DFT results

Rb2Cu2SnTe4 [Ibam, no. 72]
functional: DFT-r2SCAN
volume: 33.3 Å³/atom

Pb2CrO5 [C2/m]
functional: DFT-r2SCAN
volume: 16.2 Å³/atom
observed: volume = 16.27 Å³/atom (293 K, diffraction)

AgZn2AlSe4 [I-4, no. 82]
functional: r2SCAN+rVV10
volume: 23.4 Å³/atom

MgHgTe2 [I-42d, no. 122]
functional: r2SCANh
volume: 34.5 Å³/atom

LiScSi2O6 pyroxene [C2/c, no. 15]
functional: DFT-HSE06
volume: 11.1 Å³/atom
observed: volume = 11.01 Å³/atom (diffraction)

gadolinium oxyselenide (Gd2O2Se) [P-3m1, no. 164]
functional: DFT-r2SCAN
volume: 18.0 Å³/atom
observed: volume = 17.81 Å³/atom (diffraction)

KSrNb2O6 [P4/mmm, no. 123]
functional: DFT-r2SCAN
volume: 12.9 Å³/atom

distrontium stannate (Sr2SnO4) [Cmce, no. 64]
functional: DFT-HSE06
volume: 14.8 Å³/atom

TaFePd6 [P4/mmm, no. 123]
functional: DFT-r2SCAN
volume: 14.8 Å³/atom

Ti3GeO8 [P2/m, no. 10]
functional: DFT-r2SCAN
volume: 10.1 Å³/atom

Ni4Nb2O9 [P-3c1, no. 165]
functional: r2SCAN+U
volume: 10.6 Å³/atom
observed: Ni4Nb2O9 (Pbcn): volume = 10.57 Å³/atom (diffraction)

ZrSnGe [Cmcm, no. 63]
functional: DFT-r2SCAN
volume: 20.6 Å³/atom

cementite-type tricobalt carbide
functional: DFT-r2SCAN
volume: 9.0 Å³/atom

Cu2ZnIn2S5 [Cm, no. 8]
functional: DFT-r2SCAN
volume: 20.9 Å³/atom

Ca4Pd3 [C2/c, no. 15], treated as non-magnetic
functional: DFT-r2SCAN
volume: 25.5 Å³/atom

cubic diindium trioxide
functional: DFT-HSE06
volume: 13.0 Å³/atom
observed: volume = 12.94 Å³/atom (diffraction)

La3WO7 [Cmcm, no. 63]
functional: DFT-HSE06
volume: 14.7 Å³/atom

ZnAlPSe [R3m, no. 160]
functional: r2SCAN+rVV10
volume: 21.3 Å³/atom

Ge2Po [Cmcm, no. 63]
functional: r2SCAN+D4
volume: 28.9 Å³/atom

BaPdGe2 [Pmmn, no. 59]
functional: r2SCAN+rVV10
volume: 23.8 Å³/atom

strontium metaphosphate (SrP2O6) [P2_1/c, no. 14]
functional: r2SCAN0
volume: 13.7 Å³/atom
observed: volume = 13.76 Å³/atom (diffraction)

CsTmHgS3 [Cmcm, no. 63]
functional: r2SCAN+rVV10
volume: 27.5 Å³/atom

Nb3S2 [Pnma, no. 62]
functional: r2SCAN+rVV10
volume: 15.7 Å³/atom

Ag2CdSnSe2S2 [C2, no. 5]
functional: DFT-r2SCAN
volume: 26.2 Å³/atom

Zn2SnGeP4 [I-4, no. 82]
functional: DFT-HSE06
volume: 21.4 Å³/atom

In3S4 [C2/m, no. 12]
functional: DFT-r2SCAN
volume: 22.8 Å³/atom
observed: In3S4 (Fd-3m): volume = 22.02 Å³/atom (diffraction)

CsNb4O5F [P4/mmm, no. 123]
functional: DFT-r2SCAN
volume: 13.8 Å³/atom

Sm-type Y [R-3m]
functional: rev-vdW-DF2
volume: 31.5 Å³/atom
observed: Y (P63/mmc): volume = 33.01 Å³/atom (diffraction)

Ni7Pt [Fm-3m]
functional: DFT-r2SCAN
volume: 11.3 Å³/atom

Ni4InSb [P-6m2, no. 187]
functional: r2SCAN+rVV10
volume: 13.4 Å³/atom

Y2Ge [Pnma, no. 62]
functional: DFT-r2SCAN
volume: 26.0 Å³/atom

MAX-phase Ta2GaC
functional: DFT-r2SCAN
volume: 14.2 Å³/atom